First-principles data

According to HSE, bixbyite Sc$_{2}$O$_{3}$ (nonmagnetic calculation) has a computed minimum vertical gap between the valence and conduction bands of 5.72 eV and a mass per unit volume of 3.86 g/cc. When Sc2O3 (body-centred cubic, Ia-3) is measured, the density is 3.864 g/cm³. When Sc2O3 (cubic, Ia-3) is measured, the band gap is 6.0 eV. According to HSE, trigonal Zn$_{2}$Cu$_{2}$Ca$_{3}$P$_{4}$ [P$\bar{3}$m1] has a computed minimum vertical gap between the valence and conduction bands of 1.13 eV. According to HSE, triclinic OsLa$_{4}$Si$_{5}$O$_{18}$ [P1] has a computed minimum vertical gap between the valence and conduction bands of 2.73 eV. At the HSE level, CsLaCdSe3 [Cmcm] shows a computed minimum vertical gap between the valence and conduction bands of 3.04 eV. According to HSE, tetragonal WCaSr$_{2}$O$_{6}$ [I4/m] has a computed minimum vertical gap between the valence and conduction bands of 4.61 eV. Experimentally, WCaSr2O6 (P21/c) has a band gap of 3.6 eV (powder, diffuse reflectance). At the HSE level, rhombohedral InSiSe$_{3}$ [R$\bar{3}$] shows a computed minimum vertical gap between the valence and conduction bands of 1.97 eV and a computed band gap with SOC of 1.54 eV. According to HSE, tetragonal SnZnCu$_{2}$S$_{4}$ [I$\bar{4}$2m] has a computed minimum vertical gap between the valence and conduction bands of 1.19 eV. At the HSE level, Zn3BeSe4 [P-43m] shows a computed minimum vertical gap between the valence and conduction bands of 3.05 eV. According to HSE, calcium-ferrite-type Ga$_{2}$CaO$_{4}$ has a computed minimum vertical gap between the valence and conduction bands of 5.13 eV. According to HSE, triclinic Ag$_{3}$C$_{2}$O$_{6}$ [P$\bar{1}$] has a computed minimum vertical gap between the valence and conduction bands of 1.59 eV, a computed band gap with SOC of 1.48 eV, a mass per unit volume of 4.44 g/cc and a decomposition energy (negative if stable) of 34 meV atom⁻¹. According to HSE, tetragonal AlGaMgO$_{4}$ [P4$_{1}$22] has a computed minimum vertical gap between the valence and conduction bands of 5.58 eV and a computed band gap with SOC of 5.57 eV. According to HSE, monoclinic HfCu$_{2}$Ba$_{2}$Se$_{5}$ [C2/m] has a computed minimum vertical gap between the valence and conduction bands of 1.06 eV. According to HSE, GeTe3 [P1] has a computed minimum vertical gap between the valence and conduction bands of 0.36 eV. At the HSE level, enargite (Cu$_{3}$AsS$_{4}$) shows a computed minimum vertical gap between the valence and conduction bands of 0.97 eV and a computed band gap with SOC of 0.97 eV. Experimentally, Cu3AsS4 (Pmn21) has a smallest direct gap of 1.44 eV (optical and photocurrent spectra) and a band gap of 1.28 eV (powder, diffuse reflectance absorption edge). According to r²SCAN+rVV10, orthorhombic InScS$_{3}$ [Cmc2$_{1}$] has a computed minimum vertical gap between the valence and conduction bands of 2.07 eV. At the HSE level, monoclinic CdCa$_{2}$As$_{2}$ [Cm] shows a computed minimum vertical gap between the valence and conduction bands of 1.38 eV and a computed band gap with SOC of 1.30 eV. Experiment gives CdCa2As2 (Cm) a band gap of 1.0 eV (UV/vis absorption). According to HSE, orthorhombic SnCdN$_{2}$ [Pmc2$_{1}$] has a computed minimum vertical gap between the valence and conduction bands of 0.50 eV. At the HSE level, tetragonal AlCd$_{2}$AgTe$_{4}$ [I$\bar{4}$] shows a computed minimum vertical gap between the valence and conduction bands of 1.70 eV and a computed band gap with SOC of 1.44 eV. According to HSE, rhombohedral Sb$_{2}$TeS$_{2}$ [R3m] has a computed minimum vertical gap between the valence and conduction bands of 1.05 eV. At the HSE level, tetragonal AlHg$_{2}$CuSe$_{4}$ [I$\bar{4}$] shows a computed minimum vertical gap between the valence and conduction bands of 0.84 eV and a computed band gap with SOC of 0.75 eV. At the HSE level, ilmenite-type MnMgO$_{3}$ shows a computed minimum vertical gap between the valence and conduction bands of 4.31 eV, a mass per unit volume of 4.41 g/cc and a decomposition energy (negative if stable) of 3 meV atom⁻¹. According to HSE, tetragonal HfMg$_{2}$O$_{4}$ [P4$_{1}$22] has a computed minimum vertical gap between the valence and conduction bands of 6.52 eV, a mass per unit volume of 5.90 g/cc and a decomposition energy (negative if stable) of 37 meV atom⁻¹. According to HSE, orthorhombic Nd$_{2}$NCl$_{3}$ [Pbcn] (remark: 4f levels left out) has a computed minimum vertical gap between the valence and conduction bands of 4.54 eV and a computed band gap with SOC of 4.46 eV. At the HSE level, triclinic Zr$_{7}$O$_{11}$N$_{2}$ [P1] shows a computed minimum vertical gap between the valence and conduction bands of 4.60 eV and a computed band gap with SOC of 4.54 eV.